Computed values

Experiment gives WS2 (R3m) an ionisation energy of 5.74 eV (film, 1 layer). r2SCAN+D3(BJ) gives a sheet of 3R-WS2 in R3m (3 layers) (remark: doubtful) an E_vac − E_VBM of 5.27 eV.
r2SCAN meta-GGA gives Cr substituting for W in a sheet of MoWSe4 (25% Cr) (remark: doubtful) an E_vac − E_VBM of 5.40 eV.
DFT-LDA predicts that a freestanding sheet of SnZnBr6 in R3, No. 146 (3L) (remark: doubtful) has an E_vac − E_VBM of 7.27 eV.
DFT (PBE) gives the SnNiAs2(11-20) surface in R3m, No. 160 (6.0-Å-thick slab) an E_vac − E_VBM of 4.51 eV.
r2SCAN+D3(BJ) predicts that a freestanding sheet of Mo3WSSe7 in Cm, No. 8 (2L) (remark: doubtful) has an E_vac − E_VBM of 5.40 eV.
Experimentally, CdTe (F-43m) has an ionisation energy of 5.8 eV. DFT (PBE) predicts that the wurtzite CdTe(10-10) surface in P63mc, No. 186 (16.1-Å-thick slab) has an E_vac − E_VBM of 5.30 eV.
DFT (PBEsol) predicts that the ordered GeTe0.5Se0.5(11-20) surface in R3m, No. 160 (6.1-Å-thick slab) has an E_vac − E_VBM of 4.81 eV.
DFT (PBEsol) predicts that the Cd4SSeTe2(010) surface in Cm, No. 8 (8.8-Å-thick slab) has an E_vac − E_VBM of 5.52 eV.
r2SCAN meta-GGA gives the ordered Ga0.5Al0.5P(11-20) surface in P3m1, No. 156 (9.6-Å-thick slab) an E_vac − E_VBM of 5.86 eV.
PBE0@PBE predicts that the AlGa2NP2(010) surface in Cm, No. 8 (7.3-Å-thick slab) has an E_vac − E_VBM of 6.41 eV.
r2SCAN+rVV10 predicts that the AlInPAs(11-20) surface in R3m, No. 160 (12.2-Å-thick slab) has an E_vac − E_VBM of 5.40 eV.
PBE0@PBE gives the baddeleyite-type HfO2(010) surface (10.4-Å-thick slab) an E_vac − E_VBM of 5.28 eV.
PBE+D3(BJ) gives the (11-20) surface of RbLaO2 in R-3m (7.5 Å film) an E_vac − E_VBM of 3.22 eV.
DFT (PBEsol) predicts that the BiTlSeTe(11-20) surface in R3m, No. 160 (8.7-Å-thick slab) has an E_vac − E_VBM of 4.56 eV.
PBE0@PBE predicts that a freestanding sheet of ordered In0.5Ga0.5Se in R3m, No. 160 (2L) (remark: doubtful) has an E_vac − E_VBM of 6.10 eV.
DFT (PBE) gives the (10-10) surface of MgZnO2 in R-3m (3.5 Å film) an E_vac − E_VBM of 5.50 eV.
Experimentally, ZnTe (cubic) has an ionisation energy of 5.76 eV (298 K, photoelectric threshold). HSE06@PBE predicts that the (10-10) surface of wurtzite ZnTe in P63mc (15.1 Å film) has an E_vac − E_VBM of 5.67 eV.
r2SCAN meta-GGA gives the (010) surface of Ga3AlP2As2 in Cm (7.9 Å film) an E_vac − E_VBM of 5.51 eV.
rSCAN gives the Al3AsSb2(010) surface in Imm2, No. 44 (12.7-Å-thick slab) an E_vac − E_VBM of 5.18 eV.
HSE06@PBE gives the (010) surface of InAl2PAs2 in Cm (4.1 Å film) an E_vac − E_VBM of 5.99 eV.
In experiments on GaN (P63mc), the ionisation energy is 7.5 eV (p-type; sum of electron affinity and band gap). DFT-LDA gives the wurtzite GaN(10-10) surface (5.5-Å-thick slab) an E_vac − E_VBM of 5.99 eV.
As measured, TiSrO3 (cubic perovskite, Pm-3m) has an ionisation energy of 7.5 eV ((001) face, photoelectron spectroscopy). DFT (PBEsol) gives the tetragonal TiSrO3(100) surface (5.5-Å-thick slab) an E_vac − E_VBM of 5.57 eV.
DFT-LDA predicts that the TlKCl2(10-10) surface in P-3m1, No. 164 (7.5-Å-thick slab) has an E_vac − E_VBM of 6.34 eV.
HSE06@PBE predicts that a freestanding sheet of ordered Sb2S1.5Te1.5 (remark: doubtful) has an E_vac − E_VBM of 5.26 eV.
PBE+rVV10L gives the NiFeGeSi(100) surface in P21, No. 4 (4.5-Å-thick slab) (remark: doubtful) an E_vac − E_VBM of 4.79 eV.
HSE06@PBE gives the Ca4PSbO(100) surface in I4mm, No. 107 (9.1-Å-thick slab) an E_vac − E_VBM of 2.87 eV.
PBE+D3(BJ) gives the Zn2CdMgS4(11-20) surface in P3m1, No. 156 (9.8-Å-thick slab) an E_vac − E_VBM of 6.03 eV.
DFT (PBE) predicts that the ordered ZnS0.5Se0.5(11-20) surface in R3m, No. 160 (5.8-Å-thick slab) has an E_vac − E_VBM of 5.78 eV.
DFT (PBEsol) predicts that the ordered PbTe0.5S0.5(11-20) surface in R-3m, No. 166 (4.4-Å-thick slab) has an E_vac − E_VBM of 4.84 eV.
PBE+D3(BJ) predicts that a freestanding sheet of InS in P63/mmc, No. 194 (4L) has an E_vac − E_VBM of 5.91 eV.
DFT (PBE) gives the AlCuCaSb2(11-20) surface in P3m1, No. 156 (6.6-Å-thick slab) an E_vac − E_VBM of 3.90 eV.
HSE06@PBE gives the Zn2HgMgS4(11-20) surface in P3m1, No. 156 (3.9-Å-thick slab) an E_vac − E_VBM of 6.90 eV.